Task: estimate the vdW-DF result for PtTeSe (P-3m1).
Answer: DOS near EF (about ±0.4 eV) 0.352 states/eV per atom

Q: What does TM give for SnZrTe₄ (Cmc2₁, No. 36) (remark: doubtful: it includes the strain energy of another functional's geometry)?
A: The formation energy is -0.62 eV per atom.

Task: estimate the MACE-MPA-0 (machine-learned potential) result for tetragonal Cu₃Ba₂YO₆.
Answer: cell volume per atom 15.4 Å3/atom
Experimentally, it has a volume of 14.75 Å³/atom (diffraction).

Task: estimate the r2SCAN-L result for LaRhSi2 (Cmcm) (+1% uniaxial strain along [010]).
Answer: DOS near EF (about ±0.2 eV) 0.539 states/eV per atom

Task: estimate the BEEF-vdW result for PtMnSi₂ (P2₁, No. 4) (non-spin-polarized).
Answer: computed VBM–CBM gap 0.00 eV

Q: What does MACE-MPA-0 (machine-learned potential) give for Pd₂CoZr₃Ge₃ (Amm2, No. 38)?
A: The lowest optical-branch frequency at the BZ center (negative for an imaginary mode) is 88.84 cm⁻¹.

Q: What does DFT-LDA give for Zn₃MgS₂TeSe (Pm, No. 6)?
A: The directional harmonic mean hole mass ⟨1/mh*⟩⁻¹ is 0.306 mₑ.

Q: What does rev-vdW-DF2 give for TaCdI4 (C2/m) (remark: doubtful: a missing or small moment may come from starting with too little spin, or none)?
A: The DOS near EF (about ±0.2 eV) is 0.580 states/eV per atom.